Calculated properties

InGa3AlSb5 in Imm2, -2.4% biaxial strain in the (001) plane | MACE-MPA-0 (machine-learned potential) | average volume per atom 30.3 Å³/atom
A-type yttria in P-3m1, No. 164 | HSEsol | theoretical lowest direct bandgap 6.076 eV [expt.: Y2O3 (Ia-3): band gap = 5.6 eV (approximate)]
cubic nickel (Ni) in Fm-3m, No. 225 | PET-OMat-S (machine-learned potential) | Hill shear modulus 93.11 GPa | Hill Young's modulus E_H 242.9 GPa | c11 283.6 GPa | c12 168.2 GPa | c44 128.3 GPa [expt.: shear modulus = 76 GPa (electroformed), Young's modulus = 205 GPa (fcc, 288 K), C11 = 247 GPa (fcc, 300 K), C12 = 147.3 GPa (fcc), C44 = 124.2 GPa (single crystal, 300 K)]
cubic lithium sulphide | PBE+D3(BJ) | bulk elastic modulus 47 GPa [expt.: bulk modulus = 41 GPa]
monoclinic CdZnCl2Br2 in Cm, No. 8, (100)-plane biaxial strain: +1% | PET-MAD-S 1.6+D3(BJ) (machine-learned potential) | strain energy 1.238 meV/atom | mean biaxial stress (tension positive) 0.793 GPa
monoclinic YLuSi2O7 in C2, No. 5, uniaxial ε_[010] = +2.25%, ε_⊥ = 0 | PBEsol | average nearest-neighbor distance 1.751 Å | shortest Y–neighbor distance in the first coordination shell 2.248 Å | distance from yttrium to the furthest atom in its first coordination sphere 2.338 Å
cubic TiGeSi4N8 in F-43m, No. 216 | revPBE (remark: doubtful) | directionally averaged hole effective mass (harmonic mean) 1.229 m_0
rhombohedral InCrO3 in R3c, No. 161, (10-10)-plane biaxial strain: -2% | PBE | theoretical bandgap energy 0.79 eV
orthorhombic AuCuIn8 in C222, No. 21 | PBEsol (remark: doubtful: the k-mesh, or the interpolation on it, may be too coarse) | density of states N(E) averaged over approximately E_F ± 0.2 eV 0.362 states/eV per atom
Ba2HgFeS4 in P4/mmm, +0.5% biaxial strain in the (110) plane | PBE (remark: doubtful: it includes the strain energy of another functional's geometry) | strain energy -3.870 meV/atom
tetragonal CrTi3ZrN5 in I4mm, No. 107, (001)-plane biaxial strain: -1.6% | PET-OMat-S (machine-learned potential) | strain energy 9.304 meV/atom | mean biaxial stress (tension positive) -9.512 GPa
zinc-blende SnGe, 2 GPa | LDA | density of states N(E) averaged over approximately E_F ± 0.2 eV 0.041 states/eV per atom
tetragonal KLaSn2O6 in P4/mmm, No. 123, (001)-plane biaxial strain: +2.4% | optB88-vdW | theoretical lowest direct bandgap 1.445 eV
trigonal Sr2SbCl in P3m1, No. 156 | r2SCAN (remark: doubtful) | directionally averaged hole effective mass (harmonic mean) 0.988 m_0
YIn4N5 in I4/m, +1.5% biaxial strain in the (001) plane, other dimensions held | mBJ | theoretical bandgap energy 1.20 eV
B-tantala, [001], [010] shear strain component = +6.75% | PET-OMat-S+D3(BJ) (machine-learned potential) | strain energy 23.27 meV/atom | shear stress component 8.921 GPa